Crystal	Space group	System	lab value	Theory	Cell volume per atom [Å³ per atom]
In$_6$NP$_3$Sb$_2$	P3m1, trigonal	under uniaxial strain of -1.6% in the [1$\bar{1}$00] direction	-	r2SCAN meta-GGA	26.7
BaAl$_2$TiO$_6$	R32, rhombohedral	-	-	MACE-MPA-0 (machine-learned potential)	11.2
rubidium tetrachlorocuprate	Cmce, orthorhombic	-	volume 28.70 Å³/atom (diffraction)	DFT (PBEsol)	27.2
dinickel germanide	P6$_3$/mmc, hexagonal	-	-	MACE-MPA-0 (machine-learned potential)	11.9